formula  symmetry  case  method  remark  result  experiment
boron monosulfide (BS)  #42  -  DD-r2SCANH  -  theoretical E_gap 3.48 eV  BS (rhombohedral layered r-BS, R-3m): band gap = 3.1 eV (powder, 300 K, UV-visible absorption spectroscopy)
Mg₃Y₂O₆  #160  -  r2SCAN  doubtful  electron effective mass m* 0.69 m0  -
Hf2ZnIn  P4/mmm  -  PBEsol  -  (ρλ)_ab 8.899 10⁻¹⁶ Ω m²; Poisson's ratio (Voigt–Reuss–Hill average) 0.300; longitudinal wave velocity of the polycrystalline aggregate 3.949 km/s; v_t (polycrystal) 2.110 km/s; θ_D^el 262.8 K  -
Ti₃SeO₅  #157  -  HSE06+D3  -  theoretical E_gap 3.04 eV  -
Ta₂Se  #129  -1.6% uniaxial strain along [110]  r2SCAN+D3(BJ)  -  atomic volume 18.6 A^3/atom  unstrained Ta2Se (P4/nmm): volume = 18.67 Å³/atom (diffraction)
TiIr₂Ga  #123  -  PBEsol  -  density 14.69 g cm⁻³; average nearest-neighbor distance 2.640 Å; a-axis lattice constant 2.898 Å; c 6.755 Å; Ti-site bond length averaged over the 12 nearest neighbours 2.757 Å  -
MgWRh₂  #123  -  r2SCAN  -  density of states within about 0.2 eV of the Fermi energy 0.570 states/eV per atom; mean Fermi speed 5.883 10⁵ m/s; modulus of rigidity (Hill average) 99.83 GPa; Young's modulus (Voigt–Reuss–Hill average) 252.7 GPa; single-crystal elastic constant C11 367.8 GPa; single-crystal elastic constant C12 88.36 GPa  -
ZrTiGe2O8  Immm  at 2.5 GPa  r2SCAN  -  theoretical smallest valence-to-conduction band gap at the same k-point 1.967 eV  -
Ca₂N₂S  #15  +1.6% uniaxial strain along [010], other dimensions held  PBEsol  without LO-TO splitting  ω_max(Γ) 1572 cm-1  -
RuAsSe  #14  -  HSE06  -  theoretical E_gap 1.32 eV  -
NaAsTe2  R-3m  -  PBEsol  -  bulk modulus B_0 36 GPa  -
In₃AsS₃  #8  +3% uniaxial strain along [001]  RS-DDH  -  theoretical E_gap 1.08 eV  -
Rh₂PdAl  #123  on the lattice of Rh2CuAl  v2-sregTM  -  theoretical E_gap 0.00 eV  -
Pd₂NiAl₃  #123  -  r2SCAN+rVV10  -  theoretical E_gap 0.00 eV  -
PtAg₅  #123  -  WC  -  density of states within about 0.2 eV of the Fermi energy 0.350 states/eV per atom  -
Cu₂HgSnSe₂Te₂  #42  -  r2SCAN  -  lowest optical-branch frequency at the BZ center (negative for an imaginary mode) 31.70 cm-1; directionally averaged lattice thermal conductivity κ_L at 300 K 1.673 W/(m·K); mean κ_lat of the monoisotopic crystal at T = 300 K 1.681 W/(m·K)  -
Pd₂Cu₂InSn  #107  +1.6% biaxial strain in the (110) plane, other dimensions held  HSE06  -  theoretical E_gap 0.00 eV  -
CaRhSiN  P4/nmm  -  HSE06  -  lowest optical-branch frequency at the BZ center (negative for an imaginary mode) 99.75 cm-1  -
Ti₃RhPt₂  #123  -  r2SCAN  -  density of states within about 0.2 eV of the Fermi energy 1.062 states/eV per atom; free-carrier plasma energy averaged over all directions 5.383 eV; in-plane Drude plasma frequency 5.102 eV; direction-averaged ρλ 7.308 10⁻¹⁶ Ω m²; (ρλ)_ab 7.296 10⁻¹⁶ Ω m²; ρλ figure of merit for c-axis transport 7.332 10⁻¹⁶ Ω m²  -
Ti₃InSi₂  #123  on the lattice of Ti3InAl2  HSE06  -  density of states within about 0.2 eV of the Fermi energy 0.407 states/eV per atom  -
TlScF₆  #148  at 20 GPa  MACE-MPA-0 (machine-learned potential)  -  lowest optical-branch frequency at the BZ center (negative for an imaginary mode) -59.03 cm-1  -
HfMnAu4  C2/m  +3% shear strain between [010] and [100]  PBEsol  -  magnetic moment per atom 0.70 Bohr magnetons per atom  -
HgZnSe₂  #122  at 4.5 GPa  r2SCAN+D4+SOC  -  atomic volume 23.8 A^3/atom  -
BaCaPH  #186  -  TASK  -  electron effective mass m* 1.11 m0  -
HfRu₂Sb₂  #139  -  LDA  -  ΔH_f 0.12 eV/atom  -
SrAuF₅  #2  -  HISS  -  theoretical E_gap 5.27 eV  -
NaCl-type cadmium monosulfide  -  -  HISS  without LO-TO splitting  ω_max(Γ) 128 cm-1  CdS (F-43m): highest zone-centre phonon = 246 cm⁻¹ (film, 4.1 nm, 100 K, in situ resonant Raman)
Cu₄AgIn  #12  on the lattice of Au4AgIn  HISS+SOC  -  theoretical E_gap 0.00 eV  -
Sr₄CaS₅  #139  -  SevenNet-l3i5+D3(BJ) (machine-learned potential)  -  single-crystal elastic constant C44 22.05 GPa; Poisson's ratio (Voigt–Reuss–Hill average) 0.268; longitudinal wave velocity of the polycrystalline aggregate 5.198 km/s; v_t (polycrystal) 2.927 km/s; θ_D^el 327.1 K  -
MgCd₃SeTe₃  #6  -  PBEsol  without LO-TO splitting  ω_max(Γ) 268 cm-1  -
BaMg2Au  R3m  -  HSE06  doubtful: it includes the strain energy of another functional's geometry  ΔH_f -0.38 eV/atom  -
Ag₂B  #194  -  r2SCAN+SOC  -  ΔH_f 0.79 eV/atom  -